Formula; Space group; Theory; Calculated E_g [eV]; measured
tetragonal RuMn₂O₆; P4₂/mnm, no. 136; DFT (r2SCAN); 0.23; -
tetragonal strontium sulfate (SrSO₄); I4̄2m, no. 121; DFT (r2SCAN); 6.40; -
monoclinic RuAg₄O₅; P2/c, no. 13; DFT (r2SCAN); 0.13; -
monoclinic OsSr₃LiO₆; C2/c, no. 15; hybrid DFT (HSE06); 2.78; -
orthorhombic GeS; Pnma; DFT (r2SCAN); 1.36; band gap 1.69 eV (orthorhombic layered, 80 K, optical absorption)
trigonal In₂Tl₄Se₅; P31m, no. 157; HSE06+D3; 0.87; -
tetragonal SnFr₄Te₄; P4̄2₁c, no. 114; hybrid DFT (HSE06); 2.30; -
rhombohedral OsNaO₃; R3̄, no. 148; hybrid DFT (HSE06); 2.28; OsNaO3 (Pnma): band gap 0.1 eV (extrapolated to 0 K, by optical conductivity)
trigonal Nb₂TaMnS₆; P3̄m1, no. 164; r²SCAN+rVV10; 0.00; -
α-quartz SiO2; P3221; an optimally tuned hybrid; 10.19; band gap 9.0 eV (quartz, approximate)
BiPaS4; Pmc21; hybrid DFT (HSE06); 1.14; -
orthorhombic Zn₂Fe₅V₃; Pmma, no. 51; DFT (r2SCAN); 0.00; -
FeAsTe; Pbca; DFT (r2SCAN); 0.56; -
tetragonal CuBO₂; I4̄, no. 82; hybrid DFT (HSE06); 3.03; -
triclinic Au₂Ta₂Ge; P1, no. 1; DFT (r2SCAN); 0.00; -
trigonal IrAl₂O₆; P3̄1m, no. 162; hybrid DFT (HSE06); 1.63; -
orthorhombic Sn₂GeO₄; Pbam, no. 55; r²SCAN+rVV10; 1.91; -
La4Ti2ReO12; R-3; hybrid DFT (HSE06); 2.39; -
rhombohedral Ga₃LaO₃; R3m, no. 160; DFT (r2SCAN); 0.00; -
BaSe2S; Cmm2; G0W0 with spin-orbit coupling; 2.47; -
orthorhombic thorium ditelluride (ThTe₂); Immm, no. 71; HSE06 with spin-orbit coupling; 0.00; -
orthorhombic GaIn₂Mg; Cmce, no. 64; DFT (r2SCAN); 0.00; -
BaMnO2; Pna21; hybrid DFT (HSE06); 2.71; -
trigonal scandium chromate (Sc₂Cr₃O₁₂); P3̄, no. 147; DFT (r2SCAN); 0.00; -